Calculated properties

According to PBEsol, Ga5NPAs3 (Cm) (at 6 GPa) has a V/N of 18 Å^3/atom.
According to PBEsol, Pd<sub>5</sub>FeV<sub>2</sub> (P-4m2, #115) (remark: doubtful) has a V/N of 14 Å^3/atom.
According to SG4, CoSn (C2/m) has a V/N of 16 Å^3/atom.
According to r2SCAN, PbGe<sub>3</sub> (R3m, #160) has a V/N of 27 Å^3/atom.
According to PET-OMAD-S+D3(BJ) (machine-learned potential), MoWSSe<sub>3</sub> (P2<sub>1</sub>/m, #11) (pressurized to 1.5 GPa) has a V/N of 18 Å^3/atom.
At the r2SCAN level, GaNiHf (P-62m, #189) ((0001)-plane biaxial strain: +1.5%) shows a V/N of 15 Å^3/atom.
At the r2SCAN+rVV10 level, HfSnS2Se2 (Cm) shows a V/N of 25 Å^3/atom.
According to r2SCAN, Pd8SeS (P-4) (-1.6% uniaxial strain along [100]) has a V/N of 15 Å^3/atom.
According to PET-OMat-S (machine-learned potential), Ga<sub>4</sub>PdCa (Cmcm, #63) has a V/N of 19 Å^3/atom.
At the PBEsol+D3(BJ) level, Al4CN2O (I-42m) shows a V/N of 11 Å^3/atom.
According to r2SCAN, Cu6TaVTe8 (P-4m2) has a V/N of 26 Å^3/atom.
At the GFN1-xTB (tight binding) level, Ge<sub>5</sub>Si<sub>8</sub>C (R3m, #160) shows a V/N of 21 Å^3/atom.
At the r2SCAN+rVV10 level, NiCu6Al7 (P2/m) shows a V/N of 13 Å^3/atom.
At the PET-OMat-S (machine-learned potential) level, AgPd<sub>2</sub>Cr (P4/mmm, #123) shows a V/N of 16 Å^3/atom.
At the r2SCAN level, Sn<sub>5</sub>Se<sub>3</sub>Te<sub>2</sub> (C2/m, #12) (pressurized to 1.5 GPa) shows a V/N of 28 Å^3/atom.
According to r2SCAN, Pd9AgBi2 (P4/mmm) (at 2 GPa) has a V/N of 16 Å^3/atom.
According to PET-MAD-S 1.6 (machine-learned potential), Zn<sub>2</sub>CdMg<sub>3</sub>S<sub>6</sub> (Cm, #8) has a V/N of 22 Å^3/atom.
According to rVV10, C2H8N4O3 (P21/c) (at 0.5 GPa) has a V/N of 8 Å^3/atom. When C2H8N4O3 (P21/c) at ambient pressure is measured, the volume is 8.65 Å³/atom (293 K, diffraction).
At the HSE06 level, PdCoTi<sub>6</sub> (Pm-3, #200) shows a V/N of 15 Å^3/atom.
At the PBEsol level, TaTi2C (Cmmm) shows a V/N of 14 Å^3/atom.
According to rev-vdW-DF2, Nb<sub>2</sub>WS<sub>4</sub>Se<sub>2</sub> (P3m1, #156) has a V/N of 20 Å^3/atom.
At the MACE-MPA-0 (machine-learned potential) level, Al<sub>2</sub>In<sub>3</sub>P<sub>2</sub>Sb<sub>3</sub> (R3m, #160) shows a V/N of 30 Å^3/atom.
At the PBEsol level, Cu2SnS3 (Cc) shows a V/N of 20 Å^3/atom. When it is measured, the volume is 20.06 Å³/atom (293 K, diffraction).
At the HSE06 level, NbZr<sub>4</sub>C<sub>4</sub> (I4/m, #87) shows a V/N of 14 Å^3/atom.